Computed values

r2SCAN+U+rVV10 predicts that Co8AlTi3TcSi16O51 (P1) has a cell volume per atom of 15 Å^3/atom.
DFT (r2SCAN) predicts that ScTi2Si6 (Cmcm) has a formation energy of -0.5 eV atom⁻¹.
a fit to the RPA's screening (on r2SCAN's bands) gives CdAl3SiP5 (P21) a range-separation parameter μ of 1.22 Å⁻¹.
DFT (r2SCAN) predicts that the (0001) surface of TlLuO2 (R-3m) has a VBM depth below vacuum of 5.0 eV.
r2SCAN+rVV10 gives orthorhombic GaZn₂HgAsSe₃ (Pmm2, No. 25) a mass per unit volume of 6.19 g/cm^3, an energy relative to the most stable decomposition products of 54 meV atom⁻¹ and an E_coh per atom of 2.84 eV atom⁻¹.
hybrid DFT (HSE06) predicts that monoclinic TeO₃ (P2₁/m, No. 11) has a theoretical direct band gap of 2.80 eV, a theoretical energy gap including spin-orbit interaction of 2.80 eV, a mass per unit volume of 5.89 g/cm^3 and an energy relative to the most stable decomposition products of 17 meV atom⁻¹. Experimentally, TeO3 (R-3c) has a density of 5.08 g/cm³ (288 to 298 K). Experimentally, TeO3 (VF3-type rhombohedral (phase I, beta-TeO3), R-3c) has a band gap of 3.25 eV (powder).
DFT (PBEsol) predicts that PtAlSn (F-43m) has a cell volume per atom of 19 Å^3/atom.
r2SCAN+rVV10 predicts that orthorhombic cesium barium silicide CsBa₄Si₅ (Cmcm, No. 63) has a magnetic moment of 0.0 μB per atom.
DFT (r2SCAN) predicts that trigonal CoFe₅ZrHfSc (P3̄m1, No. 164) has a shear modulus G of 82 GPa and a Young's modulus of 206 GPa.
r2SCAN+rVV10 gives trigonal Zn₃PtYSr₂K (P3m1, No. 156) a shear modulus G of 7 GPa and a Young's modulus of 19 GPa.
DFT (r2SCAN) gives tetragonal intermetallic SrNiRhGa₂(001) (P4/nmm, No. 129) (remark: on the first side of (001), next to Ni and Sr) a dissociative chemisorption energy of CH₄ with fragments on neighbouring sites at the r²SCAN level of -0.24 eV.
HSEsol gives orthorhombic Ba₄SbI₅ (Immm, No. 71) a formation energy of -1.8 eV atom⁻¹.
DFT (r2SCAN) predicts that rhombohedral lanthanum thorium zirconium nitride La₆ThZr₇N₁₄ (R3̄, No. 148) has a magnetic moment of 0.0 μB per atom.
r2SCAN+U gives natrotantite (Ta₄Na₂O₁₁) (NM calculation) a bulk modulus B of 166 GPa.
DFT (r2SCAN) gives V in dilute solid solution in B2 CoFe a solution energy of V relative to its pure element of 0.09 eV, an enthalpy of solution of V at saturation of 0.26 eV and a volume change per V solute atom of 0.6 Å³.
DFT (r2SCAN) gives monoclinic strontium tantalum nitride Sr₂TaN₃(010) (C2/c, No. 15) a γ_surf of 0.8 J/m2.
r2SCAN+U, scaled to measurement gives trigonal MgB₂F₈ (P3̄m1, No. 164) a r2SCAN+U-derived photon energy of Mn(II) emission of 2.26 eV.
r2SCAN+rVV10 predicts that orthorhombic CdBaKPTe (Cmc2₁, No. 36) has a formation energy of -1.0 eV atom⁻¹.
DFT (r2SCAN) predicts that CoSbTe (Pmn21) has a bulk modulus B of 100 GPa.
DFT (r2SCAN) predicts that GaTaNb4O12 (Cmmm) (remark: the magnetic order is undecided) has a largest site-resolved magnetic moment of 0.38 μB, a saturation magnetization of 0.11 T, a magnitude of the spin polarization at the Fermi level of 94 % and an energy gain of the FM state over the most stable alternative spin configuration of -0.4 meV per magnetic atom.
HSE06+D3 gives wurtzite MgSe (P6₃mc, No. 186) a magnetic moment of 0.0 μB per atom.
r2SCAN+rVV10 predicts that orthorhombic barium zinc antimonide Ba₂ZnSb₂ (Ibam, No. 72) has a formation energy of -1.1 eV atom⁻¹.
rev-vdW-DF2 gives the (001) surface of Ta4NbRe2Se2 (I4/mmm) a workfunction of 4.5 eV.
DFT (r2SCAN) predicts that TaWC2 (P63/mmc) has a magnetic moment of 0.0 μB per atom.